At the r²SCAN level, BiGaO3 (I4/m, tetragonal) shows an E_form of -1.67 eV per atom. At the r²SCAN level, a (110)-oriented As3Be2Ge2Sb surface (C2, monoclinic) shows a surface energy per unit area of 0.84 J/m2. At the r²SCAN level, Cu3Sb4Y3 (I-43d, cubic) shows a cell volume per atom of 22.0 Å^3/atom. At the r²SCAN level, Lu6Nb2C7 (Fm-3m) shows a magnetic moment of 0.06 Bohr magnetons per atom. According to r²SCAN, BaCu3MnN3 (P-6m2, hexagonal) has a magnetic moment of 0.00 Bohr magnetons per atom. At the r²SCAN+rVV10 level, IOs2Pr2 (P63/mmc, hexagonal) shows a cell volume per atom of 27.9 Å^3/atom. At the r²SCAN level, Ca8In2O11 (P-1, triclinic) shows a ρ_calc of 4.14 g/cc, an E_compound − E_competing phases of 40 meV per atom and a cohesive energy per atom of 5.37 eV per atom. According to r²SCAN, RhSn (P6/mmm, hexagonal) has a cell volume per atom of 19.4 Å^3/atom. In experiments on RhSn (P213), the volume is 16.90 Å³/atom (diffraction). According to r²SCAN, O7Ru2Sr2 (Cmc21, orthorhombic) has a ρ_calc of 5.74 g/cc, an E_compound − E_competing phases of 28 meV per atom and a cohesive energy per atom of 5.22 eV per atom. At the HSE06+D3 level, GaAl2Te3 (C2/m) shows a magnetic moment of 0.00 Bohr magnetons per atom. At the r²SCAN+rVV10 level, BrNbO2 (Pnma, orthorhombic) shows a calculated smallest direct band-gap energy E_g,dir of 2.08 eV and a calculated E_gap with SO coupling of 1.96 eV. At the HSE06 level, AcBiAl2O6 (Pmc21) shows a cell volume per atom of 11.2 Å^3/atom. According to r²SCAN, a (10-13)-oriented HfHo2Os4Re4Sc surface (P3m1, trigonal) has a surface energy per unit area of 2.55 J/m2. At the derived from HSE06, and from the study of self-trapping (r²SCAN, with the carrier's self-interaction removed), with any spin-orbit correction level, ceria (CeO2) shows a calculated E_g (incl. any SOC shift) − STH level depth of 2.70 eV. According to r²SCAN+rVV10, KPtGa (P4/nmm) has a ρ_calc of 6.88 g/cc, a cohesive energy per atom of 3.80 eV per atom and a density of states at the Fermi level of 0.345 per eV per atom. At the r²SCAN level, Ba6Cu5Ge4Li5MgS24Si2 (P1, triclinic) shows a ρ_calc of 3.60 g/cc, an E_compound − E_competing phases of 30 meV per atom and a cohesive energy per atom of 4.19 eV per atom. According to r²SCAN+U, a neutral vanadium vacancy (Vac_V) in Al2Li2O5V (P2/c, monoclinic) (in the vanadium-rich limit) has a formation energy E_f of 0.15 eV. According to the study of a defect in HSE06 (with r²SCAN's lattice and size correction), F at the O position (FO) in calcite-type BGaO3 has a dopant donor ionisation energy from the conduction-band edge calculated with HSE06 of 0.31 eV, a defect acceptor charge transition level (CTL) relative to E_V from the HSE06 hybrid functional of 5.93 eV and a min(E_T − E_V, E_C − E_T) for the deepest defect level in HSE06 of 0.31 eV. At the r²SCAN level, AsIr4Mn5Na (P4/nmm, tetragonal) shows a shear modulus of 66 GPa and an E-modulus of 162 GPa. At the r²SCAN level, a (100)-oriented GeHfO5Sr surface (C2/c, monoclinic) (against: GaN) shows a semilocal ionization energy of 6.73 eV and a semilocal EA of 2.38 eV. According to r²SCAN, a (010)-oriented NaO2Sb surface (C2/c, monoclinic) has a surface energy per unit area of 0.12 J/m2. At the r²SCAN level, O2Ti (C2/m, monoclinic) shows a bulk modulus K of 97 GPa. Measurements on O2Ti (rutile, P42/mnm) find a bulk modulus of 215 GPa. At the HSE06 level, AgBO2 (Cc) shows a calculated smallest direct band-gap energy E_g,dir of 2.83 eV and a calculated E_gap with SO coupling of 2.76 eV. At the r²SCAN+rVV10 level, SeTa2 (P4/nmm, tetragonal) shows a bulk modulus K of 87 GPa. At the G0W0 with spin-orbit coupling level, langasite-type Ga2Ge4O14Sr3 shows a calculated VBM–CBM gap of 5.43 eV. According to r²SCAN, a (10-12)-oriented HfN3Ti2 surface (P-3m1, trigonal) has a surface energy per unit area of 1.51 J/m2. At the HSEsol level, Cd5Mg18SnTe24 (P2, monoclinic) shows a cell volume per atom of 33.7 Å^3/atom. At the r²SCAN level, CoMgS2 (I-42d, tetragonal) shows a maximum local magnetic moment of 2.30 Bohr magnetons, a J_s of 0.00 T and an E(lowest non-FM order) − E(FM) of -87 meV per magnetic atom. At the DD-r²SCANH with spin-orbit coupling level, CsS3Ta (Cmc21, orthorhombic) shows a smallest vertical gap relative to the band gap E_g, both from DD-r2SCANH of 0.00 eV. At the r²SCAN+rVV10 level, K2SSe3ZnZr (Cm, monoclinic) shows a shear modulus of 22 GPa and an E-modulus of 57 GPa. According to r²SCAN, CaYbNi4 (F-43m) has a ρ_calc of 8.36 g/cc, an E_compound − E_competing phases of 13 meV per atom, a cohesive energy per atom of 3.99 eV per atom and a density of states at the Fermi level of 1.10 per eV per atom. According to r²SCAN, MgSe (P63/mmc, hexagonal) has an ionisation energy of a hydrogen-like donor of 43.4 meV, a hydrogenic donor radius of 13.7 Å and an ε_static (point-charge screening) of 12.3.